Simulation summary

Co$_{2}$Ni$_{2}$GeSi$_{3}$ (space group Pm, monoclinic)
functional: RPBE
heat of formation: -0.35 eV atom⁻¹

In$_{2}$SeS (space group P$\bar{6}$m2, hexagonal)
functional: PET-MAD-S 1.6+D3(BJ) (machine-learned potential)
lowest Γ-point phonon frequency excluding acoustic modes (imaginary reported as negative): 20.60 cm-1

Cd$_{2}$TiSnO$_{6}$ (space group R3, rhombohedral), -2% biaxial strain in the (0001) plane
functional: GGA-PBEsol
calculated direct gap E$_{g}$,dir: 2.400 eV

PdPtNi$_{2}$Si$_{4}$ (space group Pm, monoclinic)
functional: r²SCAN
near-Fermi-level density of states (DOS, window half-width ≈ 0.2 eV): 0.248 states/eV per atom

FePtNi2 (space group Pmmm), +2.4% biaxial strain in the (001) plane
functional: PET-OMat-S (machine-learned potential)
strain energy per atom: 13.72 meV per atom
average in-plane stress (tensile positive): 7.222 GPa

Co$_{6}$Cu (space group R$\bar{3}$m, rhombohedral), +1% biaxial strain in the (0001) plane
functional: GGA-PBEsol
calculated energy gap: 0.00 eV

Ga3AlO6 (space group R3), +3% biaxial strain in the (0001) plane
functional: GGA-PBE
lattice constant a: 5.151 Å
c: 13.26 Å
crystallographic density D$_{x}$: 5.432 g/cm^3
⟨d$_{NN}$⟩: 1.962 Å
shortest Al–neighbor distance in the first coordination shell: 1.933 Å
d$_{max}$ from Al to its first coordination shell: 2.011 Å

Rb$_{2}$CaV$_{4}$O$_{12}$ (space group I$\bar{4}$, tetragonal)
functional: r²SCAN
largest local spin magnetic moment μ$_{spin}$: 0.000 Bohr magnetons

HgZnS$_{2}$ (space group P3m1, trigonal)
functional: PET-OMat-S (machine-learned potential)
C$_{44}$: 20.71 GPa
ν$_{H}$: 0.326
longitudinal acoustic velocity (polycrystalline average): 3.856 km/s
transverse acoustic velocity v$_{T}$ in polycrystalline form: 1.960 km/s
elastic Debye temperature θ$_{D}$: 228.6 K

ScCu2GaO4 (space group C2/m)
functional: SevenNet-l3i5+D3(BJ) (machine-learned potential)
bulk modulus K: 147 GPa

Ni$_{5}$Pd$_{3}$ (space group I4/mmm, tetragonal)
functional: MEAM (force field)
cell volume per atom: 12.7 A^3/atom

Sb$_{4}$Se$_{5}$S, isolated sheet, -0.8% uniaxial strain in its plane, at right angles to a shortest lattice vector
functional: GGA-PBEsol
in-plane transverse strain: 0.094 %

Ba2OTe (space group R-3m)
functional: SevenNet-0 (machine-learned potential)
lowest Γ-point phonon frequency excluding acoustic modes (imaginary reported as negative): -73.83 cm-1

ilmenite-type LiTaO$_{3}$ (space group R$\bar{3}$, rhombohedral), +3.6% shear strain between [11-20] and [0001]
functional: GGA-PBE
⟨d$_{NN}$⟩: 1.961 Å
shortest Li–neighbor distance in the first coordination shell: 2.143 Å
d$_{max}$ from Li to its first coordination shell: 2.420 Å

Ni$_{3}$ZnN (space group Pm$\bar{3}$m, cubic)
functional: r²SCAN
remark: doubtful: it includes the strain energy of another functional's geometry
heat of formation: -0.19 eV atom⁻¹

Sc5In3N8 (space group Pmm2), +0.8% uniaxial strain along [010]
functional: GGA-PBE
lattice constant a: 3.253 Å
b-axis lattice constant: 9.268 Å
c: 6.447 Å
crystallographic density D$_{x}$: 5.820 g/cm^3
⟨d$_{NN}$⟩: 2.259 Å
shortest N–neighbor distance in the first coordination shell: 2.213 Å

Te$_{2}$MoO$_{9}$ (space group Cmmm, orthorhombic), at 5 GPa
functional: GGA-PBE
cell volume per atom: 14.5 A^3/atom

In$_{3}$AlN$_{4}$ (space group Pm, monoclinic)
functional: PBE+D3
directionally averaged hole effective mass (harmonic mean): 0.210 m0

H2 Hg1 O4 Sn1 (space group No. 26)
functional: MACE-MPA-0 (machine-learned potential)
lowest Γ-point phonon frequency excluding acoustic modes (imaginary reported as negative): 10.04 cm-1

cubic TaC
functional: WC
cell volume per atom: 11.0 A^3/atom
measured: volume = 11.04 Å³/atom (diffraction)

tetragonal LiH$_{2}$N, at 2 GPa
functional: GGA-PBEsol
remark: without LO-TO splitting
ω$_{max}$(Γ): 3388 cm-1
measured: LiH2N (I-4) at ambient pressure: highest zone-centre phonon = 3332 cm⁻¹ (asymmetric N-H stretch)

SiSb$_{2}$ (space group Pa$\bar{3}$, cubic)
functional: GGA-PBEsol
bulk modulus K: 64 GPa

NbN (space group P63mc)
functional: r2SCAN+rVV10
near-Fermi-level density of states (DOS, window half-width ≈ 0.2 eV): 0.255 states/eV per atom
average Fermi velocity: 3.198 10⁵ m/s

Cs$_{4}$HfZrI$_{12}$ (space group R$\bar{3}$m, rhombohedral)
functional: GGA-PBEsol
C$_{33}$: 21.35 GPa
C$_{44}$: 5.30 GPa
ν$_{H}$: 0.269
longitudinal acoustic velocity (polycrystalline average): 1.943 km/s
transverse acoustic velocity v$_{T}$ in polycrystalline form: 1.092 km/s
elastic Debye temperature θ$_{D}$: 103.6 K

infinite-layer CaCuO$_{2}$
functional: GGA-PBE
near-Fermi-level density of states (DOS, window half-width ≈ 0.2 eV): 0.175 states/eV per atom
average Fermi velocity: 6.705 10⁵ m/s

SbCl3 (space group P63)
functional: GGA-PBEsol
calculated direct gap E$_{g}$,dir: 3.118 eV

Pt$_{3}$Cd$_{4}$ (space group C2/m, monoclinic), -1.5% biaxial strain in the (001) plane, other dimensions held
functional: GGA-PBE
⟨d$_{NN}$⟩: 2.724 Å
shortest Pt–neighbor distance in the first coordination shell: 2.699 Å
d$_{max}$ from Pt to its first coordination shell: 2.859 Å

B2 MgAg
functional: GGA-PBE
near-Fermi-level density of states (DOS, window half-width ≈ 0.2 eV): 0.288 states/eV per atom
average Fermi velocity: 12.62 10⁵ m/s

TiNiCuAl (space group P4mm, tetragonal), +2.4% biaxial strain in the (001) plane, other dimensions held
functional: WC
net spin moment: 0.10 Bohr magnetons per atom

InGaNSb (space group R3m, rhombohedral)
functional: MACE-MPA-0 (machine-learned potential)
heat of formation: 0.09 eV atom⁻¹

PtNiGeSi (space group P2$_{1}$, monoclinic), +3% biaxial strain in the (100) plane
functional: GGA-PBEsol
density of states at the Fermi level: 0.461 states/eV per atom
strain energy per atom: 9.086 meV per atom
average in-plane stress (tensile positive): 3.633 GPa

Ga$_{2}$TeS (space group P$\bar{6}$m2, hexagonal), +0.75% biaxial strain in the (0001) plane
functional: PBE+D3(BJ)
strain energy per atom: 0.755 meV per atom
average in-plane stress (tensile positive): 0.729 GPa